First-principles data

When YPdTl (space group P-62m) is calculated with DFT (r2SCAN), the density ρ is 9.99 g/cm³, the decomposition energy (negative if stable) is -31 meV/atom, the cohesive energy of the solid is 4.16 eV/atom and the D(E_F) is 0.75 per eV per atom.

We ran hybrid DFT (HSE06) on CsInBr3 (space group Fm-3m) and found that its computed E_g^dir is 2.03 eV.

We ran DFT (r2SCAN) on RuTe2 (space group Pa-3) and found that its incompressibility is 120 GPa.

When EuNb3S6 (space group P6_322) is calculated with DFT (r2SCAN), the total magnetic moment per atom is 0.00 μB/atom.

We ran an optimally tuned hybrid with spin-orbit coupling on RbCuO (space group Cmcm) and found that its computed E_g is 3.14 eV.

When Na2AuAs (space group Cmcm) is calculated with r²SCAN+rVV10, the V/N is 22.0 Å³ per atom.

We ran the learned potential PET-MAD, at its own relaxed structure and not DFT's on Li3AgNb2O4 (space group R-3m) and found that its MLIP-relaxed volume is 10.92 Å³ per atom, its formation energy ΔE_f with structures relaxed and evaluated by a machine-learned interatomic potential is -2.107 eV/atom and its energy relative to competing phases from a machine-learning potential at its own optimized geometries is 34 meV/atom.

When rocksalt LaSb is calculated with HSE06 with spin-orbit coupling, the E_g (HSE06+SOC) is 0.00 eV and the E_inv (HSE06, negative for inverted bands) is 0.13 eV.

When K3Mo2Cl9 (space group R3) is calculated with DFT (r2SCAN), the largest site-resolved magnetic moment is 1.67 μ_B, the saturation magnetization is 0.00 T and the energy gain of the FM state over the most stable alternative spin configuration is -162 meV per magnetic atom.

We ran DFT (r2SCAN) on SrCdGa (space group P-6m2) and found that its total magnetic moment per atom is 0.00 μB/atom.

When LiCoGa2 (space group Fm-3m) is calculated with DFT (r2SCAN), the density ρ is 6.97 g/cm³, the decomposition energy (negative if stable) is 52 meV/atom, the cohesive energy of the solid is 3.22 eV/atom and the D(E_F) is 0.51 per eV per atom.

We ran r²SCAN+rVV10 on Rb3LaBr6 (space group R-3c) and found that its density ρ is 3.65 g/cm³, its decomposition energy (negative if stable) is 48 meV/atom and its cohesive energy of the solid is 3.67 eV/atom.

We ran hybrid DFT (HSE06) on CsLuO2 (space group R-3m) and found that its computed E_g^dir is 4.10 eV.

When SrZn2 (space group Fd-3m) is calculated with DFT (r2SCAN), the total magnetic moment per atom is 0.00 μB/atom.

We ran hybrid DFT (HSE06) on RbKTe (space group P6_3/mmc) and found that its computed E_g is 2.34 eV.

When Ni6SbTe2 (space group I4mm) is calculated with DFT (r2SCAN), the density ρ is 8.89 g/cm³, the cohesive energy of the solid is 4.02 eV/atom and the D(E_F) is 0.63 per eV per atom.

When LiTi3N (space group Pm-3m) is calculated with DFT-PBE, the shear modulus μ is 81 GPa and the elastic modulus is 202 GPa.

When ZrMn6Sn6 (space group P6/mmm) is calculated with DFT (r2SCAN), the density ρ is 7.69 g/cm³, the decomposition energy (negative if stable) is 7 meV/atom, the cohesive energy of the solid is 3.57 eV/atom and the D(E_F) is 0.75 per eV per atom.

When EuMg2As2 (space group P-3m1) is calculated with the Hubbard-I limit (on PBEsol, with multiplets scaled to measurement), the f-ion valence in the Hubbard-I approximation is 2.

When FePtSn (space group Amm2) is calculated with DFT-PBE, the formation energy is -0.13 eV/atom.

When TaMoC (space group Pca21) is calculated with DFT (r2SCAN), the V/N is 13.1 Å³ per atom.

We ran r²SCAN+rVV10 on VPtAl (space group F-43m) and found that its computed E_g is 0.21 eV.

When Na2EuPt2 (space group P-3m1) is calculated with DFT-PBE, the density ρ is 7.86 g/cm³, the decomposition energy (negative if stable) is 218 meV/atom, the cohesive energy of the solid is 3.40 eV/atom and the D(E_F) is 0.96 per eV per atom.

We ran DFT (r2SCAN) on double perovskite Ba2LuNbO6 and found that its density ρ is 7.19 g/cm³, its decomposition energy (negative if stable) is -85 meV/atom and its cohesive energy of the solid is 6.60 eV/atom.